First-principles data

We ran r²SCAN on trigonal Fe₂CoNi₃ (P-3m1) (remark: doubtful: it includes the strain energy of another functional's geometry) and found that its energy of formation is 0.01 eV/atom.

We ran HISS+SOC on the (010) surface of VWMo2Si8 (Cmm2) (11.7 Å film) and found that its computed band gap is 0.00 eV.

We ran SG4 on the (11-20) surface of BaNiF6 (R-3m) (3.7 Å film) and found that its ionization energy is 7.87 eV.

We ran r2SCAN+rVV10 on a neutral copper antisite on the yttrium site in hexagonal Y₂Ni₃Cu (P6₃/mmc) (supercell of 36 atoms) and found that its density of states within about 0.4 eV of the Fermi level is 0.583 states/eV per atom.

We ran PET-OMAD-S (machine-learned potential) on a neutral missing germanium atom (site 3 of 4) in trigonal SnSi₅C₂Ge₄ (P3m1) (36-site supercell, all Δμ = 0 relative to the elemental phases) and found that its defect formation energy is 1.84 eV.

When the (110) facet of monoclinic Au₇Ag₂In₂ (C2/m) (18.6 Å thick) is calculated with r2SCAN+SOC, the work function is 4.48 eV.

When orthorhombic Ag₂Al₂TeSe₃ (Fmm2) is calculated with PBEsol (remark: doubtful), the hole mass (harmonic mean over directions) is 0.222 m_e.

When MnSbTe (P3m1) is calculated with r2SCAN+rVV10, the lowest optical phonon at the zone centre (negative if imaginary) is 94.80 cm⁻¹.

When a neutral hafnium antisite on the tantalum site in a sheet of Hf₂TaSe₆ (supercell of 36 atoms) is calculated with vdW-DF2, the work function is 5.22 eV.

We ran HSE06 on lithium substituting for magnesium in tetragonal Mg₂PdBi (P4/mmm) (1-in-16 replacement) and found that its substitution energy is -0.06 eV.

We ran PET-OMat-S (machine-learned potential) on monoclinic Ge₂SbTe₄ (C2/m) and found that its energy of formation is -0.05 eV/atom.

When the (110) facet of tetragonal Hf₂AgCu (P4mm) (9.4 Å thick) is calculated with MACE-MPA-0 (machine-learned potential), the surface energy is 1.55 J/m2.

We ran r²SCAN on the (010) surface of Rb2MgZn2Se4 (C2/m) (8.0 Å film) and found that its surface energy is 0.48 J/m2.

We ran SOGGA on Au4CdSb3 (Cmmm) and found that its density of states within about 0.4 eV of the Fermi level is 0.469 states/eV per atom.

We ran HISS on the (110) facet of cubic NbFeIrAl (F-43m) (8.6 Å thick) and found that its density of states within about 0.2 eV of the Fermi level is 0.213 states/eV per atom, its spin polarisation near the Fermi level is 56.71 % and its largest spin moment on one atom is 2.823 μB.

When Sn substituting for Sb (next to 2 Au and 3 Se) in AuSb3Se3 (P21/m) (1 in 12) is calculated with r²SCAN, the lattice constant a is 8.158 Å, the lattice constant b is 3.971 Å, the lattice constant c is 11.47 Å, the mean distance from the doped site to its 5 nearest neighbours is 2.801 Å and the change in volume per atom is -0.263 %.

We ran vdW-DF-C09 on the (100) facet of monoclinic Ir₃Cu₄Al₃ (P2/m) (16.9 Å thick) and found that its computed band gap is 0.00 eV.

We ran PBEsol on a neutral Na vacancy in NaO (Cmce) (32-atom cell, O-rich) and found that its defect formation energy is 0.24 eV.

We ran AM05 on a neutral Pt-on-Rh antisite in La3Rh2PtSn3 (P31m) (27-atom cell, from the pure elements) (remark: doubtful: it includes the strain energy of another functional's geometry) and found that its defect formation energy is -0.81 eV.

We ran HSE06 on iron substituting for molybdenum in wolframite-type NiMoO₄ (1-in-4 replacement) (remark: not the ground state) and found that its computed widest gap near the Fermi level is 0.353 eV, its computed gap between filled and empty levels is 0.283 eV, its net spin moment of the cell is 10 μB and its largest spin moment on one atom is 3.089 μB. In experiments on undoped NiMoO4 (P2/c), the band gap is 1.7 eV (polycrystal, 295 K, optical reflectance edge).

When Sn2Si2CGe3 (Cmm2) is calculated with PET-OMat-S (machine-learned potential), the bulk modulus is 70 GPa.

When the (100) facet of monoclinic FePd₆Zn₅ (C2/m) (6.5 Å thick) is calculated with r²SCAN, the computed band gap is 0.00 eV.

We ran r2SCAN+D3(BJ) on orthorhombic Sr₂IrO₃ (Immm) and found that its computed band gap is 0.00 eV.

When gallium substituting for boron in trigonal SrPt₂B (P3₂12) (1-in-9 replacement) is calculated with PET-OMat-S (machine-learned potential), the substitution energy is -0.32 eV.

We ran HSEsol on the (110) surface of Mg5ZnO6 (P-4m2) (7.9 Å film) and found that its computed smallest direct gap is 3.561 eV.

When monoclinic ZrTi₂MoN₂ (P2/m) is calculated with HSE06, the density of states within about 0.4 eV of the Fermi level is 0.333 states/eV per atom.

We ran r²SCAN on the (110) facet of tetragonal CaLa₄Zn₅ (P4/mmm) (5.2 Å thick) and found that its surface energy is 0.86 J/m2.

We ran HSE06 on copper substituting for magnesium in tetragonal MgIn₈ (I4/mmm) (1-in-4 replacement) (remark: doubtful: it includes the strain energy of another functional's geometry) and found that its substitution energy is 0.79 eV.

We ran SevenNet-0 (machine-learned potential) on V-phase Sc₂AlSi₂ and found that its volume is 17.4 Å³/atom.

When ZnCdSn6Te8 (I4/mmm) is calculated with PET-MAD-S 1.6 (machine-learned potential), the elastic Debye temperature is 191.7 K.

When cadmium substituting for lithium (site 1 of 2) in rhombohedral Li₂MgMnF₆ (R3) (1-in-8 replacement) is calculated with HSE06 (remark: doubtful: it includes the strain energy of another functional's geometry), the substitution energy is 5.14 eV.

We ran HSE06 on a neutral gallium antisite on the arsenic site in monoclinic NaGaAs (C2/m) (supercell of 36 atoms) (remark: doubtful) and found that its net spin moment of the cell is 0.250 μB and its largest spin moment on one atom is 0.034 μB.